Computed values

| Crystal | Space group | Case | Method | Remark | Result | lab value |
|---|---|---|---|---|---|---|
| hexagonal PaRhP | P6$_{3}$/mmc | - | r²SCAN | - | cell volume per atom 18.3 A^3/atom | - |
| triclinic HgC$_{4}$F$_{6}$ | P$\bar{1}$ | - | r2SCAN+D4 | - | calculated density 3.92 g cm⁻³; energy relative to competing phases 524 meV per atom | - |
| rhombohedral RhIr$_{3}$B | R3m | - | r²SCAN | - | net spin moment 0.00 μ_B/atom | - |
| defect pyrochlore thallium niobate | - | - | HSE06 | - | theoretical min. direct gap 2.02 eV; theoretical E$_{g}$^SOC 0.98 eV | - |
| hexagonal LaRh$_{3}$Al$_{2}$ | P6/mmm | - | PBE | - | calculated density 7.83 g cm⁻³; energy relative to competing phases 61 meV per atom; crystal binding energy relative to isolated atoms 5.61 eV atom⁻¹; D(E$_{F}$) 0.56 per eV per atom | - |
| Ba9V2O8(PO4)4 | P-3m1 | - | HSE06 | - | theoretical band gap E$_{g}$ 5.51 eV | - |
| orthorhombic boron nitride (BN) | Immm | - | r2SCAN+D4 | - | static dielectric constant κ 7.1 | BN (cubic): static permittivity 7.1 (polycrystal, 298 K, hot-pressed compact of crystallites, infrared reflectivity oscillator analysis) |
| cubic RaZrO$_{3}$ | Pm$\bar{3}$m | - | r²SCAN | - | clamped-ion permittivity ε$_{∞}$ computed with the r2SCAN functional 4.56 | - |
| LiBaLaCl6 | P3 | - | HSE06 | - | theoretical band gap E$_{g}$ 6.01 eV | - |
| hexagonal Mg$_{3}$Ir | P6$_{3}$/mmc | - | r²SCAN | - | cell volume per atom 18.4 A^3/atom | volume 18.43 Å³/atom (diffraction) |
| tetragonal YAgS$_{2}$ | I4$_{1}$md | - | r²SCAN | - | clamped-ion permittivity ε$_{∞}$ computed with the r2SCAN functional 6.94 | - |
| orthorhombic potassium dichloroiodate (KICl$_{2}$) | Pnnm | - | DD-RSH-CAM with spin-orbit coupling | - | theoretical lowest direct band-to-band transition energy minus band gap in DD-RSH-CAM 0.19 eV | - |
| LiSr2ReO6 | I4/m | - | r²SCAN | - | net spin moment 0.00 μ_B/atom | - |
| trigonal CuZnTeI | P3m1 | - | HSE06 | - | theoretical band gap E$_{g}$ 2.12 eV | - |
| orthorhombic holmium(III) sulfide (Ho$_{2}$S$_{3}$) | Immm | - | r2SCAN+rVV10 | - | cell volume per atom 25.3 A^3/atom | - |
| monoclinic V$_{3}$Te$_{4}$ | C2/m | non-spin-polarized | r2SCAN+rVV10 | - | calculated density 7.38 g cm⁻³; crystal binding energy relative to isolated atoms 3.87 eV atom⁻¹; D(E$_{F}$) 0.783 per eV per atom | - |
| cubic Tc$_{3}$Sb$_{7}$ | Im$\bar{3}$m | - | r²SCAN | the magnetic order is undecided | maximum local magnetic moment 0.18 μB; μ_0M_s 0.03 T; magnitude of the spin polarisation P at the Fermi energy 44 %; energy change from FM to the most stable non-FM ordering 3 meV per magnetic atom | - |
| BiSbSe2S | P3m1 | - | an optimally tuned hybrid (PBE-based) | - | optimally tuned α$_{SR}$ 19.9 %; Wannier function spread (tuning orbital) 4.02 Å² | - |
| cubic CaGe$_{2}$S$_{5}$ | Fd$\bar{3}$m | - | HSE06 | - | theoretical band gap E$_{g}$ 3.14 eV | - |
| ScZr3Cd4 | Im-3m | - | PBE | - | theoretical band gap E$_{g}$ 0.00 eV | - |
| rhombohedral GaBP$_{2}$ | R3m | - | r²SCAN | - | ΔH$_{f}$ -0.23 eV atom⁻¹ | - |
| tetragonal potassium tetrafluorozincate (K$_{2}$ZnF$_{4}$) | I4/mmm | - | DD-r2SCANH with spin-orbit coupling | - | theoretical band gap E$_{g}$ 10.65 eV | - |
| cubic LiBi$_{2}$ | Fm$\bar{3}$m | - | r2SCAN+rVV10 | - | ΔH$_{f}$ -0.21 eV atom⁻¹ | - |
| LaI5 | P21212 | - | r2SCAN+rVV10 | or more | electron effective mass in the heaviest direction 50 m₀ | - |
| tetragonal ScRhAl$_{5}$ | P4/mmm | - | r²SCAN | - | lowest principal value of ρ$_{e}$-ph at 300 K from the r2SCAN functional 10.57 μΩ cm; resistivity ratio of the least conductive to the most conductive direction at the r2SCAN level 1.65; phonon-limited resistivity at 77 K from the Ziman formula (r2SCAN) 1.25 μΩ cm; temperature coefficient of the phonon-limited resistivity at 300 K in r2SCAN 0.39 % per K; Drude momentum relaxation time at T = 300 K calculated with r²SCAN 16.5 fs; ħω_p (r²SCAN) 4.93 eV | - |
| half-Heusler MgCuSb | - | - | r²SCAN | - | ΔH$_{f}$ -0.34 eV atom⁻¹ | - |
| orthorhombic SrMgAl$_{2}$ | Cmcm | - | r²SCAN | - | integrated solar absorptance A$_{sol}$ of an optically flat surface 43 %; negative of the ratio of the real to the imaginary part of the permittivity at 300 nm 0.83; reflectance R at λ = 300 nm 59 %; visible light transmittance of a film 10 nm thick 29 % | - |
| cubic PdGa$_{2}$Cl$_{6}$ | Fm$\bar{3}$m | - | r2SCAN+rVV10 | - | ΔH$_{f}$ -0.71 eV atom⁻¹ | - |
| rhombohedral TlErTe$_{2}$ | R$\bar{3}$m | - | r2SCAN+rVV10 | - | cell volume per atom 33.6 A^3/atom | - |
| trigonal LiInMo$_{3}$O$_{8}$ | P3m1 | - | r2SCAN+U | - | modulus of elasticity in shear 93 GPa; Young modulus 240 GPa | - |
| monoclinic Hf$_{4}$N$_{5}$ | C2/m | - | r²SCAN | - | spectral width of the hyperbolic region 0.31 eV; chroma 28; CIE L* 51; CIELAB red–green component 27; b* color value (+ yellow, − blue) -5; lowest principal plasma energy 2.28 eV | - |
| LiCu2Al | Fm-3m | - | r2SCAN+rVV10 | - | net spin moment 0.00 μ_B/atom | - |